DFT results

| Compound | Space group | Method | Static k value | measured |
|---|---|---|---|---|
| alpha-BaHf(PO4)2 | - | HSE | 15.1 | - |
| triclinic Ge8 S1 Se7 | P-1, No. 2 | r2SCAN+rVV10 | 18.9 | - |
| rhombohedral Ca3 O6 W1 | R-3, No. 148 | HSE | 14.0 | Ca3 O6 W1 (P21/c): static permittivity = 15.3 (polycrystal, microwave dielectric measurement) |
| calcite-type ScBO3 | - | r2SCAN0 | 11.3 | - |